According to PBE+D3(BJ), HAlO2 (space group Pnnm) has a computed band gap of 6.14 eV.

According to r²SCAN, SrAgSF (space group P4/nmm) (uniaxial strain ∥ [001]: -2.4%) has a computed band gap of 1.77 eV.

According to HSE06@PBE, Ba2ZrSnO6 (space group Fm-3m) (+3.6% shear deformation between [001] and [110]) has a computed band gap of 5.97 eV. In the lab, unstrained BaZr0.5Sn0.5O3 (alloy, Pm-3m) shows a band gap of 4.2 eV (UV-vis diffuse reflectance at room temperature).

According to LDA, double perovskite Ca2TiSiO6 has a computed band gap of 2.43 eV.

According to r2SCAN+rVV10, AuAgSn3 (space group C2) (+2.4% shear strain between [001] and [010]) has a computed band gap of 0.00 eV.

According to GGA-PBE, B2Al4AsPSb4 (space group P3m1) has a computed band gap of 0.00 eV.

At the HSEsol level, GaAlBN3 (space group P3m1) shows a computed band gap of 4.04 eV.

At the GGA-PBEsol level, a two-dimensional crystal of SnPtS2Te2 (remark: doubtful: the gap is so narrow that the bands may be crossed or inverted) shows a computed band gap of 0.03 eV.

According to rVV10, CuF2 (space group Pbca) (uniaxial strain ∥ [100]: -0.5%) has a computed band gap of 0.85 eV.

According to GGA-PBEsol, SnSi3CGe3 (space group Cm) (uniaxial strain ∥ [010]: -1.5%) has a computed band gap of 0.00 eV.

According to GLLB-SC, Ga5AlP6 (space group Cm) has a computed band gap of 2.61 eV.

According to revTPSS, Ga2NP (space group P3m1) (ε_biax = -2% in the (0001) plane) has a computed band gap of 0.00 eV.